Computed values

compound	space group	system	functional	remark	result	lab value
ordered Hg0.75Cd0.25Se0.25Te0.75	Pmm2	at the lattice parameters of Hg3ZnSeTe3	PET-MAD-S 1.6+D3(BJ) (machine-learned potential)	-	lowest optical phonon at the zone centre (negative if imaginary) 11.63 cm⁻¹	-
Hf2ZrNbN4	P3m1	-	GGA-PBEsol	-	density of states within about 0.2 eV of the Fermi level 0.349 states/eV per atom; shear modulus (Hill average) 164.8 GPa; Young's modulus (Hill average) 415.2 GPa; elastic constant C11 533.9 GPa; elastic constant C12 158.9 GPa; elastic constant C13 162.8 GPa	-
MgAgInSn	Cm	-	GGA-PBEsol	-	mean distance from the Sn site to its 10 nearest neighbours 3.069 Å	-
Na2CsNbO4	I-42m	-1% equibiaxial strain in (001)	HISS	-	calculated band gap 6.28 eV	-
alumina (Al2O3)	P63/mmc	at the lattice parameters of Ga2O3	HSE06 hybrid DFT	-	calculated band gap 5.03 eV	unstrained Al2O3 (α, R-3c): band gap = 8.8 eV (direct)
CGe2Si2	R3m	-	HSE06 hybrid DFT	-	calculated band gap 0.00 eV	-
niobium disilicide (NbSi2)	Cmcm	-	HSEsol	-	density of states within about 0.2 eV of the Fermi level 0.309 states/eV per atom	-
ordered SnS0.25Se0.5Te0.25	Cmmm	-	SevenNet-0 (machine-learned potential)	-	shear modulus (Hill average) 19.62 GPa; Young's modulus (Hill average) 51.19 GPa; Poisson's ratio (Hill average) 0.304; longitudinal speed of sound in a polycrystal 3.458 km/s; transverse speed of sound in a polycrystal 1.834 km/s; elastic Debye temperature 200.5 K	-
Sc3CuO6	P-1	-	SevenNet-l3i5+D3(BJ) (machine-learned potential)	-	shear modulus (Hill average) 66.50 GPa; Young's modulus (Hill average) 176.4 GPa; Poisson's ratio (Hill average) 0.326; longitudinal speed of sound in a polycrystal 7.604 km/s; transverse speed of sound in a polycrystal 3.860 km/s; elastic Debye temperature 580.0 K	-
TaAgPtPd	I-4m2	at the lattice parameters of TaRhPtPd	r2SCAN meta-GGA	-	resistivity times mean free path, ρλ (in the basal plane) 8.616 10⁻¹⁶ Ω m²; resistivity times mean free path, ρλ (along c) 18.53 10⁻¹⁶ Ω m²	-
VTiSi2C4	P3m1	-	r2SCAN meta-GGA	-	volume 11.3 Å³/atom	-
Cu6InSn	Fm-3m	-	PET-OMat-S (machine-learned potential)	-	energy of formation 0.04 eV/atom	-
FeB4	Pnnm	-	SOGGA	-	volume 7.0 Å³/atom	volume = 7.28 Å³/atom (diffraction)
MgHg4STe4	I-4m2	-	HSE06 hybrid DFT	-	calculated band gap 0.50 eV	-
MgLuScIn	F-43m	-	AM05	-	volume 22.9 Å³/atom	-
Sr2Au2AsPO8	Amm2	-	HSE06 hybrid DFT	-	calculated band gap 2.80 eV	-
Li2Ga2S3Se	C2	-	r2SCAN meta-GGA	-	volume 20.8 Å³/atom	-
Na2CdSnSeS3	P1	-	GGA-PBEsol	-	calculated band gap 1.72 eV	-
Cd2MnS3	P63mc	+2% equibiaxial strain in (11-20)	PBEsol+DMFT	not the ground state	largest lasting moment of a d shell in the paramagnet 4.825 μB; largest instantaneous moment of a d shell 4.843 μB	-
AlAsSiSe	P3m1	uniaxially strained by -1% along [11-20]	HISS+SOC	-	calculated band gap 1.90 eV	-
PbSn5S6	C2/m	-	MACE-MPA-0 (machine-learned potential)	without LO-TO splitting	top optical phonon 231 cm-1	-
Zr3N4	R-3m	+1.6% biaxial strain in the (0001) plane	DD-RSH-CAM	-	calculated band gap 2.00 eV	unstrained Zr3N4 (cubic (c-Zr3N4), I-43d): band gap = 1.6 eV
cubic SrF2	Fm-3m	started as fluorite	r2SCAN meta-GGA	-	mean lattice thermal conductivity at 300 K 10.07 W/(m K); mean lattice thermal conductivity at 300 K with a single isotope of each element 10.09 W/(m K)	thermal conductivity = 8.3 W/(m K) (cubic, single crystal, 300 K)
Ba2SrIn2P4	C2/m	-	GGA-PBEsol	-	mean electron mass 0.28 m_e	-